First-principles data

We ran r2SCAN+rVV10 on P4O7S (space group P-1) and found that its second-order elastic constant C45 is -2.8 GPa, its second-order elastic constant C46 is -1.4 GPa and its second-order elastic constant C56 is -1.7 GPa.
Experiment gives MnWO4 (P2/c) a refractive index of 2.22 (huebnerite, at 589 nm), an electronic permittivity of 5.59 (monoclinic wolframite-type, single crystal, along a, 10 K, polarized infrared reflectivity) and a size of the birefringence of 0.13 (hübnerite, single crystal, at 589 nm). When manganese tungstate (MnWO4) (space group P2/c) is calculated with r2SCAN+U shifted to the HSE06 gap, the refractive index extrapolated to infinite wavelength is 2.25, the high-frequency dielectric constant is 5.06, the refractive index at 589 nm is 2.35, the static electronic birefringence is 0.172, the birefringence Δn at 589 nm is 0.208 and the Abbe number (ν_d) is 15.
We ran r2SCAN meta-GGA on TaRu2Pt (space group P4/mmm) and found that its volume-specific absorption cross-section σ_abs/V of a small sphere in H₂O (400–700 nm) is 6.8 μm²/μm³ and its volume-specific absorption cross-section σ_abs/V of a small sphere in H₂O (700–1350 nm) is 4.4 μm²/μm³.
When Na2NiPd2O6 (space group C2/m) is calculated with r2SCAN+U, the hole effective mass at 9° from the a axis is 5.9 m0, the hole effective mass at 9° from the normal to the ab plane is 20 m0 and the b-axis hole effective mass is 23 m0.
We ran r2SCAN meta-GGA on Nb3B2 (space group P4/mbm) and found that its interband ε_2 at 3 eV is 18 and its interband ε_2 at 5 eV is 13.
We ran r2SCAN meta-GGA on LaBiO2S (space group P3m1) and found that its theoretical direct gap E_g,dir with spin-orbit coupling included is 2.56 eV.
We ran r2SCAN meta-GGA on BaAg3Ga2 (space group C2/m) and found that its volume-specific absorption cross-section σ_abs/V of a small sphere in H₂O (400–700 nm) is 29 μm²/μm³ and its volume-specific absorption cross-section σ_abs/V of a small sphere in H₂O (700–1350 nm) is 3.9 μm²/μm³.
We ran r2SCAN meta-GGA on BaCu2HfS4 (space group I222) and found that its 5p orbital population per Ba atom (occupied states) is 6.0, its band center ε_5p − E_VBM of occupied Ba states is -13.32 eV, its 3d orbital population per Cu atom (occupied states) is 9.7, its band center ε_3d − E_VBM of occupied Cu states is -2.14 eV, its 5d orbital population per Hf atom (occupied states) is 2.7 and its 3p orbital population per S atom (occupied states) is 4.9.
We ran HSE06 hybrid DFT on Ag4MnSb2S6 (space group P2_1/c) and found that its theoretical E_g (direct) is 2.20 eV and its theoretical energy gap including spin-orbit interaction is 2.09 eV.
When AgZn2Al2 (space group R-3m) is calculated with r2SCAN meta-GGA, the average Bader charge of Ag is -0.18 e, the average Bader charge of Zn is -0.16 e and the average Bader charge of Al is 0.25 e.
We ran r2SCAN+rVV10 on Ba4IrSI2 (space group P2/m) and found that its Ba–Ir nearest-neighbor distance is 2.94 angstrom, its Ba–S nearest-neighbor distance is 3.13 angstrom and its Ba–I nearest-neighbor distance is 3.57 angstrom.
We ran r2SCAN meta-GGA on RhSi (space group P21/c) and found that its bulk modulus is 193 GPa.